Computed values

When Ga₃AlNSb₂As (Pm) is calculated with r²SCAN+D4, the V/N is 21.5 Å³ per atom.
When MoPt₃Cu₂ (P4/mmm) is calculated with mBEEF, the V/N is 13.6 Å³ per atom.
When Mg2Sc2Cd3Zn (P-4m2) is calculated with DFT-LDA, the V/N is 18.4 Å³ per atom.
We ran r²SCAN+rVV10 on Hf2TiN3 (Immm) and found that its V/N is 10.9 Å³ per atom.
When NbOsP (F4̄3m) is calculated with HSE12, the V/N is 16.5 Å³ per atom.
We ran TM on ordered SrSe₀.₅Te₀.₅ (P4/nmm) and found that its V/N is 38.8 Å³ per atom.
When Pb₂CdS₂Se (P3̄m1) is calculated with PET-OMAD-S (machine-learned potential), the V/N is 24.4 Å³ per atom.
When PdMgF6 (R-3) is measured, the volume is 12.06 Å³/atom (diffraction). When PdMgF6 (R-3) is calculated with DFT (PBEsol), the V/N is 12.2 Å³ per atom.
We ran AM05 on CsHS (P21/m) and found that its V/N is 31.7 Å³ per atom.
When Ir₂CoCuAl₄ (C222) is calculated with DFT-LDA, the V/N is 12.8 Å³ per atom.
We ran DFT (PBEsol) on ordered Sr₀.₅Ca₀.₅Y₂Ag₂Au (Imm2) and found that its V/N is 23.7 Å³ per atom.
We ran r2SCAN meta-GGA on TiCo₂Al₂ (I4/mmm) (under an applied pressure of 2 GPa) (remark: doubtful) and found that its V/N is 13.2 Å³ per atom.